Experiment gives bulk Rh2S3 (orthorhombic, Pbcn) a band gap of 0.8 eV (thermal gap). Within LAK, the (0001) surface of Rh2S3 (R-3c) (5.3 Å film) is found to have a computed minimum direct band gap of 0.357 eV.
Within PBE+D3(BJ), the AgLiS(100) surface (Cmcm) (6.8 Å thick film) is found to have a computed minimum direct band gap of 2.299 eV.
Within AM05, marcasite-type OsP2 is found to have a computed minimum direct band gap of 1.041 eV.
As measured, bulk GeO2 (hexagonal, quartz type, P3121) has a band gap of 6.6 eV. the quartz-type GeO2(0001) surface (9.4 Å thick film) was studied in HSE, where its computed minimum direct band gap equals 4.788 eV.
Experimentally, SiO2 (P42/mnm) has an optical gap of 8.75 eV (single crystal, 290 K, optical absorption threshold). α-cristobalite SiO2 (P41212) was studied in PBE+D3(BJ), where its computed minimum direct band gap equals 5.829 eV.
Experimentally, bulk AlAs (F-43m) has a smallest direct gap of 3.0 eV (298 K). Within HSE03, the wurtzite AlAs(10-10) surface (10.5 Å thick film) is found to have a computed minimum direct band gap of 2.201 eV.
When bulk AsB (zinc blende, F-43m) is measured, the smallest direct gap is 4.12 eV (300 K, spectroscopic ellipsometry). the zinc-blende AsB(110) surface (20.4 Å thick film) was studied in PBE+D3(BJ), where its computed minimum direct band gap equals 1.551 eV.
Within HSE, a (010) film of SrCaH4 (about 14 Å thick (on the ordered crystal's own axes), with Br for the outermost H) is found to have a computed minimum direct band gap of 4.375 eV.